Calculated properties

| Formula | Symmetry | Case | Theory | Remark | Highest Γ-point phonon frequency [cm-1] | measured |
|---|---|---|---|---|---|---|
| W2AuAl5 | P4/mmm | - | PET-OMAD-S (machine-learned potential) | without LO-TO splitting | 347 | - |
| cubic PbTiO3 | Pm-3m | at 2.5 GPa | PBE | without LO-TO splitting | 475 | PbTiO3 (tetragonal perovskite, P4mm) at ambient pressure: highest zone-centre phonon 626.8 cm⁻¹ (ceramic, 300 K, unpolarised Raman) |
| CoCu₂Ti | P4mm, No. 99 | - | EAM (force field) | doubtful: it relaxed to a cell whose proportions differ from the given one's by over 8%; without LO-TO splitting | 262 | - |
| WO3 | Pm-3m | -3% biaxial strain in the (110) plane, other dimensions held | PBE | without LO-TO splitting | 704 | - |
| LuMn₂Sb₂ | P3̄m1, No. 164 | - | PET-OMat-S (machine-learned potential) | without LO-TO splitting | 193 | - |
| ordered Ta₀.₅Nb₀.₅Co₃Al₂ | Pmm2, No. 25 | - | PET-OMat-S (machine-learned potential) | without LO-TO splitting | 353 | - |
| In₅Sb₄Bi | Cm, No. 8 | - | PET-OMat-S (machine-learned potential) | without LO-TO splitting | 165 | - |
| ZrTi₂N₂O | I4mm, No. 107 | - | PBEsol | without LO-TO splitting | 622 | - |
| NaH₂N | P4₂/ncm, No. 138 | - | PBE+D3(BJ) | without LO-TO splitting | 3291 | NaH2N (Fddd): highest zone-centre phonon 3261 cm⁻¹ (powder, 295 K, Raman spectroscopy) |
| Mg2Cd2CaZnO6 | Cm | - | PBEsol | without LO-TO splitting | 576 | - |
| CsCl-type VMn | - | biaxial ε_∥ = -3%, (001) plane | PBEsol | without LO-TO splitting | 280 | - |
| LaPd₂Ge₂ | I4/mmm, No. 139 | under an applied pressure of 6 GPa | PBE | without LO-TO splitting | 244 | - |
| WNbO₄ | Cmmm, No. 65 | biaxial ε_∥ = +4.5%, (001) plane | PBEsol | without LO-TO splitting | 579 | - |
| NiCu₃ | Fm3̄m, No. 225 | - | PBE | without LO-TO splitting | 245 | - |
| MgCdTe2 | P-4m2 | - | PBEsol | without LO-TO splitting | 255 | - |
| rock-salt zirconium monocarbide | Fm3̄m, No. 225 | - | PET-OMAD-S (machine-learned potential) | without LO-TO splitting | 395 | zone-centre TO phonon 13 THz (zone-centre optical mode, TO and LO not distinguished) |
| GaBAs2 | R3m | - | MACE-MPA-0 (machine-learned potential) | without LO-TO splitting | 383 | - |
| BN (boron nitride) | - | nanosheet, in-plane ε_xx = ε_yy = +0.75% | PBE | without LO-TO splitting | 1305 | - |
| wurtzite SiGe | P63mc | - | PET-OMAD-S (machine-learned potential) | without LO-TO splitting | 400 | Si0.5Ge0.5 (diamond-type random alloy, Fd-3m): highest zone-centre phonon 490 cm⁻¹ (film, 300 K, Raman scattering) |
| WSTe | R3m, No. 160 | (0001) biaxial strain, ε_∥ = +1%, ε_⊥ = 0 | PBE+D3(BJ) | without LO-TO splitting | 388 | - |
| InBPSb | Pmm2, No. 25 | - | PET-OMAD-S (machine-learned potential) | without LO-TO splitting | 767 | - |
| GeCPb₆ | Cm, No. 8 | - | PET-OMat-S (machine-learned potential) | without LO-TO splitting | 626 | - |
| Cu4OS | P-43m | +2% uniaxial strain along [111] | PBEsol | without LO-TO splitting | 613 | - |
| W₃Ti₂Al₄ | C222, No. 21 | - | MACE-MPA-0 (machine-learned potential) | without LO-TO splitting | 317 | - |